Simulation summary

HSE06 run on ordered CuIn₀.₅Ga₀.₅Te₂ [I4̄2m], +1.5% equibiaxial strain in (001) finished: theoretical band gap Eg = 0.69 eV [experiment: CuIn0.5Ga0.5Te2 (alloy, I-42d): band gap = 1.27 eV (film, optical absorption)]
HSE06 run on ordered Ga₀.₂₅Al₀.₇₅P₀.₂₅As₀.₇₅ [Pm] finished: theoretical band gap Eg = 2.00 eV
r2SCAN+SOC run on GaHf₂P [Cmcm] finished: theoretical band gap Eg = 0.00 eV
DD-RSH-CAM run on Mg₂BaS₃ [Immm] finished: theoretical band gap Eg = 3.46 eV